rutile niobium(IV) oxide in P42/mnm; PBE; elastic constant C33 334.2 GPa; elastic constant C44 93.67 GPa; Poisson's ratio (Hill average) 0.316; longitudinal speed of sound in a polycrystal 7.972 km/s; transverse speed of sound in a polycrystal 4.136 km/s; elastic Debye temperature 601.8 K [observed: NbO2 (I41/a): Debye temperature 591 K (single crystal, 295 K, from elastic constants, ultrasonic pulse transit times); NbO2 (tetragonal, I41/a): Poisson's ratio 0.319 (296 K, Hill average from single-crystal constants, ultrasonic pulse), longitudinal speed of sound 7.877 km/s (298 K, Hill average from single-crystal constants, ultrasonic pulse), transverse speed of sound 4.041 km/s (296 K, Hill average from single-crystal constants, ultrasonic pulse)]
Mn3Ir in P63/mmc, +4.5% uniaxial deformation along [1-100]; SevenNet-0 (machine-learned potential); volume 11.8 Å³ per atom
SnTiMoTe6 in Cm; r2SCAN; density of states within about 0.2 eV of the Fermi level 0.485 states/eV per atom
ZnSiSe3 in R3c; PBE; bulk modulus 61 GPa
KNaNiF4 in I4mm, +2% uniaxial deformation along [110]; PET-OMat-S+D3(BJ) (machine-learned potential); energy relative to the unstrained cell 1.123 meV/atom; uniaxial stress, positive in tension 1.260 GPa
Ir11Ni2Zn4C6 in Pmmm; PBE; net moment 0.08 μB per atom
ordered GaP0.75As0.25 in I-42m; LDA; mean electron mass 0.35 electron masses
Ta3Ru2Rh2Co5 in Pmm2, -3% biaxial strain in the (001) plane; MACE-MPA-0 (machine-learned potential); energy relative to the unstrained cell 29.47 meV/atom; mean in-plane stress, positive in tension -12.47 GPa
InGa7Sb8 in P3m1; PET-MAD-S 1.6+D3(BJ) (machine-learned potential); volume 29.2 Å³ per atom
Sc2SeTe2 in R-3m; rev-vdW-DF2; bulk modulus 32 GPa
ordered InGa0.5Al0.5O3 in R3, -2.25% uniaxial deformation along [1-100]; PBEsol; lattice constant a 5.133 Å; lattice constant c 13.68 Å; density 6.639 g/cm³; mean distance to the nearest neighbour 1.948 Å; shortest distance from Ga to its first shell of neighbours 1.929 Å; longest distance from Ga to its first shell of neighbours 2.116 Å
hexagonal close-packed nickel; ADP (force field); bulk modulus 158 GPa [observed: Ni (fcc, Fm-3m): bulk modulus 186 GPa]